According to DFT (LDA), 2H-PbI2 has a cell volume per atom of 39 Å3/atom. Experimentally, it has a volume of 41.79 Å³/atom (diffraction). At the DFT-PBE level, TaNbW2 (space group P2/m) (-3% uniaxial strain along [010]) shows a cell volume per atom of 17 Å3/atom. According to DFT-PBE, SrAl2HfO6 (space group R32) (at 1.5 GPa) has a cell volume per atom of 10 Å3/atom. At the DFT-PBEsol level, ordered In0.625Ga0.375P0.375Sb0.625 (space group Pm, No. 6) shows a cell volume per atom of 29 Å3/atom. According to DFT-PBEsol, CdCrMnO4 (space group C2/c, No. 15) has a cell volume per atom of 11 Å3/atom. According to SevenNet-0+D3(BJ) (machine-learned potential), ordered Hf0.25Ti0.75O2 (space group P2/m, No. 10) (-1% (100) biaxial strain) has a cell volume per atom of 11 Å3/atom. According to DFT-r2SCAN, Th3Si2 (space group P4/mbm, No. 127) (+2% (100) biaxial strain) has a cell volume per atom of 26 Å3/atom. In experiments on unstrained Th3Si2 (P4/mbm), the volume is 25.50 Å³/atom (diffraction). At the DFT-PBE level, Ti2Pt2S7Se (space group Cm) shows a cell volume per atom of 20 Å3/atom. According to DFT-PBE, CsTlBr3 (space group Fm-3m, No. 225) has a cell volume per atom of 42 Å3/atom. At the DFT-PBEsol level, HfCoSi (space group F-43m, No. 216) shows a cell volume per atom of 16 Å3/atom. At the DFT-PBEsol level, Sn3CO8 (space group C2, No. 5) shows a cell volume per atom of 12 Å3/atom. According to MACE-MPA-0 (machine-learned potential), CoCd3O4 (space group Pm, No. 6) has a cell volume per atom of 16 Å3/atom. At the DFT-PBE level, Mn3Co2Al3 (space group P-6m2) shows a cell volume per atom of 14 Å3/atom. According to rigid-ion Morse (force field), Mg4Zn3O7 (space group R-3m, No. 166) (+2.4% (0001) biaxial strain) has a cell volume per atom of 10 Å3/atom. At the MACE-MPA-0 (machine-learned potential) level, TiTaSiGe (space group Pmmn) (-1.2% biaxial strain in the (100) plane) shows a cell volume per atom of 16 Å3/atom. According to SCC-DFTB (tight binding), lonsdaleite (C) (space group P63/mmc) has a cell volume per atom of 6 Å3/atom. In experiments on it, the volume is 5.66 Å³/atom (diffraction). At the PET-MAD-S 1.6+D3(BJ) (machine-learned potential) level, KSrCO3F (space group P-6m2, No. 187) shows a cell volume per atom of 16 Å3/atom. Experiment gives it a volume of 16.07 Å³/atom (293 K, diffraction). According to MACE-MPA-0 (machine-learned potential), C14 Laves phase TiFe2 (space group P63/mmc, No. 194) has a cell volume per atom of 13 Å3/atom. Experimentally, it has a volume of 13.00 Å³/atom (diffraction). According to GFN1-xTB (tight binding), ordered Ge0.8Si0.2 (space group C2/m, No. 12) has a cell volume per atom of 24 Å3/atom. According to PBE+D3(BJ), ordered MoS1.5Se0.5 (space group P-6m2, No. 187) (ordering with P-6m2 symmetry, 15% of pairs unlike) has a cell volume per atom of 18 Å3/atom. According to SevenNet-l3i5+D3(BJ) (machine-learned potential), ordered Hf0.5Zr0.25Ti0.25O2 (space group P-42m, No. 111) has a cell volume per atom of 11 Å3/atom. According to PET-MAD-S 1.6 (machine-learned potential), K4SnS4 (space group P-43m, No. 215) has a cell volume per atom of 30 Å3/atom. At the DFT-PBE level, B4SbP3 (space group P-43m, No. 215) shows a cell volume per atom of 13 Å3/atom. At the LAK level, TaRu3 (space group Pm-3m) (+1.5% uniaxial strain along [110]) shows a cell volume per atom of 15 Å3/atom. According to DFT-PBEsol, Ta4CN3 (space group Cmmm, No. 65) has a cell volume per atom of 11 Å3/atom. According to EAM (force field), B2 ZrCu (+0.75% (001) biaxial strain) has a cell volume per atom of 16 Å3/atom. According to PET-OMat-S+D3(BJ) (machine-learned potential), ordered NaBiS1.5Se0.5 (space group Imm2, No. 44) (-1.6% [001] uniaxial strain) has a cell volume per atom of 23 Å3/atom. According to DFT-PBE, InAlSe3 (space group R3c, No. 161) has a cell volume per atom of 24 Å3/atom. At the Tersoff (force field) level, SiGe (space group P-6m2) (-0.8% biaxial strain in the (0001) plane) shows a cell volume per atom of 21 Å3/atom. According to MACE-MPA-0 (machine-learned potential), FePtNi (space group P3m1, No. 156) has a cell volume per atom of 13 Å3/atom. According to DFT-PBEsol, KH2PO3S (space group Cm) (+2% biaxial strain in the (100) plane) has a cell volume per atom of 14 Å3/atom. Experiment gives unstrained KH2PO3S (Cm) a volume of 14.40 Å³/atom (293 K, diffraction). According to DFT-PBE, Ti2TaMoSi4 (space group Pmm2) (+1.5% biaxial strain in the (001) plane) has a cell volume per atom of 15 Å3/atom.